{"formula": "Hf3Bi", "sg": "P63/mmc", "xc": "PET-OMat-S (machine-learned potential)", "mean atomic volume [Å³/atom]": 22.8}
{"formula": "InGa₂AlP₄", "sg": "#115", "xc": "MACE-MPA-0 (machine-learned potential)", "mean atomic volume [Å³/atom]": 22.2}
{"formula": "MgCd₂Zn₃O₆", "sg": "#21", "xc": "SevenNet-0 (machine-learned potential)", "mean atomic volume [Å³/atom]": 13.8}
{"formula": "MoSeTe", "sg": "Pm", "xc": "PBE+D3(BJ)", "mean atomic volume [Å³/atom]": 22.4}
{"formula": "ZrSi₄C₅", "sg": "#160", "xc": "r²SCAN+D3(BJ)", "mean atomic volume [Å³/atom]": 11.4}
{"formula": "Li₃Ag₃Sn₂", "sg": "#25", "case": "(001) plane strained biaxially by -3%", "xc": "SevenNet-0 (machine-learned potential)", "mean atomic volume [Å³/atom]": 18.2}
{"formula": "CoWP", "sg": "Pnma", "case": "-1.2% biaxial strain in the (001) plane", "xc": "PBE", "mean atomic volume [Å³/atom]": 12.1}
{"formula": "SnSiO₄", "sg": "#187", "xc": "PBEsol", "mean atomic volume [Å³/atom]": 22.4}
{"formula": "SiSbAsO₇", "sg": "#173", "xc": "PET-MAD-S 1.6 (machine-learned potential)", "mean atomic volume [Å³/atom]": 13.8}
{"formula": "Hf₃SnSe₈", "sg": "#164", "case": "(0001) plane strained biaxially by -0.8%", "xc": "PBE+D3(BJ)", "mean atomic volume [Å³/atom]": 24.6}
{"formula": "Cs2CrV4O13", "sg": "Cm", "xc": "PBE+U", "mean atomic volume [Å³/atom]": 19.8}
{"formula": "Rh₂Cu", "sg": "#140", "xc": "PBEsol", "mean atomic volume [Å³/atom]": 13.4}
{"formula": "In₄PAs₂Sb", "sg": "#6", "case": "uniaxially strained by -3% along [010]", "xc": "LDA", "mean atomic volume [Å³/atom]": 27.9}
{"formula": "CdZnS₂", "sg": "#156", "case": "(0001) plane strained biaxially by +4.5%", "xc": "PBE", "mean atomic volume [Å³/atom]": 24.4}
{"formula": "HfTiO4", "sg": "I-4m2", "case": "+1% biaxial strain in the (001) plane", "xc": "PBEsol", "mean atomic volume [Å³/atom]": 12.6}
{"formula": "MoReSe₄", "sg": "#187", "xc": "rVV10", "mean atomic volume [Å³/atom]": 21.3}
{"formula": "PbSiCSn", "sg": "#160", "xc": "rev-vdW-DF2", "mean atomic volume [Å³/atom]": 21.0}
{"formula": "Hf₂NbCN₂", "sg": "#164", "xc": "r2SCAN", "mean atomic volume [Å³/atom]": 11.5}
{"formula": "zinc telluride", "case": "(001) plane strained biaxially by -1.2%", "lab value": "unstrained ZnTe (F-43m): volume 28.22 Å³/atom (diffraction)", "xc": "PBE", "mean atomic volume [Å³/atom]": 29.2}
{"formula": "Ta₃NbRu₄", "sg": "#139", "xc": "SevenNet-l3i5 (machine-learned potential)", "mean atomic volume [Å³/atom]": 16.1}
{"formula": "InB6Sb7", "sg": "Fmm2", "xc": "PBE+D3(BJ)", "mean atomic volume [Å³/atom]": 22.6}
{"formula": "K₂TeOF₄", "sg": "#63", "lab value": "volume 17.95 Å³/atom (diffraction)", "xc": "r2SCAN", "mean atomic volume [Å³/atom]": 17.3}
{"formula": "Cs₂GeCl₃I₃", "sg": "#160", "case": "uniaxially strained by -0.75% along [0001]", "xc": "PBE", "mean atomic volume [Å³/atom]": 41.0}
{"formula": "titania", "sg": "#137", "lab value": "TiO2 (P42/mnm): volume 10.39 Å³/atom (diffraction)", "xc": "LAK", "mean atomic volume [Å³/atom]": 10.1}
{"formula": "Mg₃Hg₂ZnS₆", "sg": "#156", "xc": "PBE", "mean atomic volume [Å³/atom]": 23.8}
{"formula": "Sc₂InGaO₆", "sg": "#146", "case": "uniaxially strained by -3% along [0001]", "xc": "PBEsol", "mean atomic volume [Å³/atom]": 11.2}
{"formula": "Mg₂PtPd", "sg": "#225", "xc": "PBE", "mean atomic volume [Å³/atom]": 16.0}
{"formula": "GeSi₃O₈", "sg": "#65", "case": "(001) plane strained biaxially by +1%", "xc": "rigid-ion Morse (force field)", "mean atomic volume [Å³/atom]": 8.7}
{"formula": "kochkarite (PbBi₄Te₇)", "case": "at a pressure of 4 GPa", "xc": "vdW-DF2", "mean atomic volume [Å³/atom]": 35.8}
{"formula": "Na₄Mg₂SeS₃", "sg": "#38", "xc": "r2SCAN", "mean atomic volume [Å³/atom]": 25.4}
{"formula": "cubic double perovskite Sr₂GaSbO₆", "case": "(110) plane strained biaxially by +1%", "xc": "RPBE", "mean atomic volume [Å³/atom]": 13.5}
{"formula": "ZnSiSb₂", "sg": "#156", "xc": "PBE", "mean atomic volume [Å³/atom]": 29.1}